MnNbF6 (space group P-1, no. 2) / r²SCAN+U+rVV10 (remark: the magnetic order is undecided) / largest site-resolved magnetic moment 4.24 μ_B / μ_0M_s 0.00 T
SrEuGa4H4 (space group P-3m1) / r2SCAN / largest site-resolved magnetic moment 6.70 μ_B / μ_0M_s 0.53 T / absolute DOS spin polarization at EF 47 % / energy gain of the FM state over the most stable alternative spin configuration 1 meV per magnetic atom
ScWCl6 (space group Fm-3m, no. 225) / r²SCANh / largest site-resolved magnetic moment 1.75 μ_B / μ_0M_s 0.00 T / energy gain of the FM state over the most stable alternative spin configuration -39 meV per magnetic atom
L12-ordered CoPd3 / PBE / largest site-resolved magnetic moment 2.09 μ_B / μ_0M_s 0.62 T / absolute DOS spin polarization at EF 72 % / energy gain of the FM state over the most stable alternative spin configuration 36.5 meV per magnetic atom [experiment: CoPd3 (alloy, Fm-3m): ordered moment = 2 μB (for Co, neutron diffuse scattering), saturation moment per atom = 0.85 μB (magnetic induction)]
layered Li2MnO3 (space group C2/m, no. 12) / HSE06 / largest site-resolved magnetic moment 2.59 μ_B / μ_0M_s 0.00 T / energy gain of the FM state over the most stable alternative spin configuration -2 meV per magnetic atom [experiment: ordered moment = 2.29 μB (for Mn, roughly, at 10 K, by neutron diffraction, on a single crystal)]
Cs2FeAuCl6 (space group I4/mmm, no. 139) / r²SCAN+U+rVV10 / largest site-resolved magnetic moment 3.91 μ_B / μ_0M_s 0.00 T / energy gain of the FM state over the most stable alternative spin configuration -117 meV per magnetic atom
Tl3Fe4F13 (space group I4/mmm, no. 139) / r2SCAN / largest site-resolved magnetic moment 3.66 μ_B / absolute DOS spin polarization at EF 0.0 % / energy gain of the FM state over the most stable alternative spin configuration -12.9 meV per magnetic atom
Zn2Be5Mn3S10 (space group P3m1, no. 156) / r²SCAN+rVV10 / largest site-resolved magnetic moment 3.98 μ_B / μ_0M_s 0.00 T / energy gain of the FM state over the most stable alternative spin configuration -279 meV per magnetic atom
K3Co2F9 (space group P-3m1) / r2SCAN / largest site-resolved magnetic moment 2.99 μ_B / μ_0M_s 0.00 T / energy gain of the FM state over the most stable alternative spin configuration -55 meV per magnetic atom
ScVFeSi2 (space group C2/m) / r2SCAN / largest site-resolved magnetic moment 1.81 μ_B / μ_0M_s 0.00 T / absolute DOS spin polarization at EF 0.0 % / energy gain of the FM state over the most stable alternative spin configuration -76 meV per magnetic atom
MnNpF6 (space group I4/m, no. 87) / r²SCAN+U / largest site-resolved magnetic moment 4.23 μ_B / μ_0M_s 0.61 T / energy gain of the FM state over the most stable alternative spin configuration 10 meV per magnetic atom
CeVB4 (space group Cmmm, no. 65) / r2SCAN / largest site-resolved magnetic moment 0.76 μ_B / μ_0M_s 0.00 T / absolute DOS spin polarization at EF 0.0 % / energy gain of the FM state over the most stable alternative spin configuration -25 meV per magnetic atom